Simulation summary

Calculations on CsSrLaWO6 (F-43m) with HSE06 yield a calculated band gap of 3.93 eV.

Calculations on La2TaN2 (P4/nmm) with r2SCAN yield a bulk modulus of 133 GPa.

With r²SCAN+rVV10, we obtain for RbTaTe3 (P63/mmc) a volume of 34.1 Å³/atom.

With derived from the RPA on formation and cohesion (on r²SCAN's orbitals), we obtain for Li2AgSn (Fm-3m) a formation energy per Li atom by the RPA of -0.58 eV.

Calculations on double perovskite Sr2AlSbO6 with DD-r²SCANH with spin-orbit coupling yield an excess of the least direct gap over the band gap by DD-r2SCANH of 0.00 eV.

Calculations on BaCd2Sn2 (I4/mmm) with r2SCAN yield a density of 6.71 g/cm³, a cohesive energy of 2.61 eV/atom and a states at Fermi level of 0.187 per eV per atom.

With r2SCAN, we obtain for SrEuSiO4 (Cmcm) (remark: the magnetic order is undecided) a largest atomic moment of 6.76 μB, a magnetisation of 0.78 T and a lead of parallel spins over the best other order of 1 meV per magnetic atom.

With r2SCAN, we obtain for Li3AsF6 (Fmm2) a volume of 11.3 Å³/atom.

Calculations on La2Ni2I (P2/m) with r2SCAN yield a magnetic moment of 0.00 μB/atom.

With r2SCAN, we obtain for TlCaZrF7 (Cmcm) a volume of 16.4 Å³/atom.

With r2SCAN, we obtain for KCaRu4As4 (P4/mmm) a calculated band gap of 0.00 eV.

With PBE, we obtain for Rb3FeO4 (I-42m) a volume of 22.0 Å³/atom.

Calculations on gadolinium gallium garnet (Gd3Ga5O12) with r2SCAN yield a volume of 11.8 Å³/atom. When it is measured, the volume is 11.87 Å³/atom (diffraction).

With PBE, we obtain for BaP2N4 (P6322) a density of 4.50 g/cm³ and a cohesive energy of 5.05 eV/atom.

With r2SCAN, we obtain for barium zirconium borate (C2/c) a density of 4.77 g/cm³, an energy above competing phases of 74 meV/atom and a cohesive energy of 6.82 eV/atom.

With r²SCAN+U, we obtain for manganese orthotitanate (Fddd) a largest atomic moment of 4.09 μB, a magnetisation of 0.00 T and a lead of parallel spins over the best other order of -35 meV per magnetic atom. Experiment gives Mn2TiO4 (inverse spinel, Fd-3m) a saturation moment per atom of 0.071 μB (0 K). Experiment gives Mn2TiO4 (α, P4122) an ordered moment of 4.9 μB (for Mn, Mn I site, neutron diffraction).

With PBE, we obtain for CuGe4P3 (R3m) a density of 4.44 g/cm³, an energy above competing phases of 28 meV/atom, a cohesive energy of 3.65 eV/atom and a states at Fermi level of 0.064 per eV per atom.

Calculations on ThRuI (P-3m1) with r²SCAN+rVV10 yield a density of 8.31 g/cm³, an energy above competing phases of 48 meV/atom, a cohesive energy of 5.70 eV/atom and a states at Fermi level of 0.49 per eV per atom.

With r2SCAN, we obtain for Pt (Fm-3m) (no spin) a formation energy of 0.00 eV/atom.

Calculations on Cs2SnI2Br4 (Imm2) with DD-r²SCANH with spin-orbit coupling yield an excess of the least direct gap over the band gap by DD-r2SCANH of 0.00 eV.

Calculations on DyB2O4Cl (P-1) with r²SCAN+rVV10 yield a shear modulus of 42.6 GPa.

With r2SCAN, we obtain for LuPtBe (P63/mmc) a volume of 17.1 Å³/atom.

With r2SCAN, we obtain for holmium oxide (C2/m) a volume of 13.4 Å³/atom. Experiment gives Ho2O3 (Ia-3) a volume of 14.91 Å³/atom (diffraction).

With r2SCAN, we obtain for CrRh3 (P63/mmc) a shear modulus of 110 GPa and a Young's modulus of 284 GPa.